Simulation summary

crystal, space group, system, theory, remark, calculated VBM–CBM gap [eV], experiment
MoS4Sn, -, two-dimensional crystal, DFT-HSE06, -, 0.20, -
KPrS2, R-3m, +1.6% biaxial strain in the (0001) plane, DFT-HSE06, "doubtful: the run may have ended in a false, metastable or unconverged electronic or spin state", 0.00, -
O7Sc2Si2, P21/c, -, vdW-DF-cx, -, 4.57, -
Au3V, Pm-3m, -, PBEsol+DMFT, -, 0.00, -
AlCd2, Immm, -, SCAN, -, 0.00, -
BaO3Zr, I4/mcm, -, optB86b-vdW, -, 3.26, "BaO3Zr (Pm-3m): band gap = 4.97 eV (powder, 295 K, diffuse reflectance)"
AlPdSn, R3m, on the lattice of PdInSn, DFT-r2SCAN, -, 0.00, -
AlAsPTl, I41md, -, DFT-HSE06, -, 0.00, -
CeInPt4, F-43m, +2% biaxial strain in the (001) plane, r²SCAN+SOC, -, 0.00, "unstrained CeInPt4 (cubic, F-43m): band gap = 0 eV (a metal, no gap)"
Mg4ScSe5, I4/mmm, -, MS0, -, 0.00, -
PtRh2Zr3, P4/mmm, -, MS-PBEl, -, 0.00, -
PSSb2Sc4, P4/mmm, on the lattice of Sc4Sb2PSe, DFT-HSE06, -, 0.00, -
Ga2Os, Fddd, -, DFT (LDA), -, 0.68, -
famatinite-type In0.75Ga0.25As, I-42m, +3% uniaxial strain along [001], DFT-HSE06, -, 0.41, "unstrained In0.75Ga0.25As (alloy, F-43m): band gap = 0.57 eV (13 K, photoluminescence)"
Ca4O5S3Sn2, Pm, -0.5% biaxial strain in the (001) plane, SCAN+rVV10, -, 1.19, -
As6GaSc5, P4/mmm, -, TPSS, -, 0.00, -